Calculated properties

| Crystal | Space group | Case | Functional | Remark | Highest optical phonon frequency at Γ [cm^-1] | measured |
|---|---|---|---|---|---|---|
| LiBa4Ta3O12 | Im-3m, No. 229 | - | PBEsol | without LO-TO splitting | 813 | - |
| C6H8N2O2 | P2_1/c, No. 14 | 1.5 GPa | rVV10 | without LO-TO splitting | 3107 | - |
| hexagonal uranium disilicide | - | under biaxial strain of +3% in the (10-10) plane | r2SCAN | without LO-TO splitting | 475 | - |
| zirconium orthogermanate | I-4m2, No. 119 | - | rigid-ion Morse (force field) | doubtful: it relaxed to a cell whose proportions differ from the given one's by over 8%; without LO-TO splitting | 981 | ZrGeO4 (I41/a): highest zone-centre phonon 802 cm⁻¹ (powder, Raman spectroscopy) |
| Rh2Pt7 | Fmmm, No. 69 | - | PBEsol | without LO-TO splitting | 198 | - |
| IrAlCoCu | P3m1, No. 156 | - | SevenNet-l3i5 (machine-learned potential) | without LO-TO splitting | 381 | - |
| Ba3SnO4 | Amm2 | - | SevenNet-0 (machine-learned potential) | without LO-TO splitting | 433 | - |
| C9H7N3OTe | P-1, No. 2 | - | rVV10 | without LO-TO splitting | 3260 | - |
| carbon dioxide | P4_2/mnm, No. 136 | 1.5 GPa | rVV10 | without LO-TO splitting | 2278 | CO2 (alpha-CO2 (cubic), Pa-3): highest zone-centre phonon 2344 cm⁻¹ (film, 65 K, infrared transmission spectroscopy) |
| Y2RuPt3Si4 | P-4m2, No. 115 | - | PBEsol | without LO-TO splitting | 444 | - |
| Cu2CdPbS3Te | Cm, No. 8 | - | r2SCAN | without LO-TO splitting | 280 | - |
| CoNb6 | I4/mmm, No. 139 | - | SevenNet-l3i5 (machine-learned potential) | without LO-TO splitting | 210 | - |
| Mn7Ni | Pmmm | - | MACE-MPA-0 (machine-learned potential) | without LO-TO splitting | 220 | - |
| MoCo4Al5 | P4/mmm | - | PET-OMat-S (machine-learned potential) | without LO-TO splitting | 396 | - |
| Fe3Co2Pt6Ni | Amm2 | - | PET-OMat-S (machine-learned potential) | without LO-TO splitting | 268 | - |
| Fe3Ga2Si4 | Cmcm, No. 63 | - | PET-OMat-S (machine-learned potential) | without LO-TO splitting | 434 | - |
| Ti8Co3Cu | C222 | - | PET-OMat-S (machine-learned potential) | without LO-TO splitting | 292 | - |
| NpPt2Ge2 | I4/mmm, No. 139 | - | MACE-MPA-0 (machine-learned potential) | not the ground state; without LO-TO splitting | 251 | - |
| Ir3Zn4 | R-3m, No. 166 | - | HSE06 | without LO-TO splitting | 241 | - |
| TaCo4Ge6 | I-42m | - | PET-OMat-S (machine-learned potential) | without LO-TO splitting | 339 | - |
| NbCu4 | I4/m, No. 87 | - | PBEsol | without LO-TO splitting | 249 | - |
| In4P2AsSb | P3m1, No. 156 | - | PET-OMat-S (machine-learned potential) | without LO-TO splitting | 293 | - |
| Li2RhGa | F-43m, No. 216 | under biaxial strain of +1.2% in the (001) plane | rev-vdW-DF2 | without LO-TO splitting | 432 | - |
| Li2SiO3 | Cmc21 | +2.4% uniaxial strain along [010] | PBEsol | without LO-TO splitting | 1005 | - |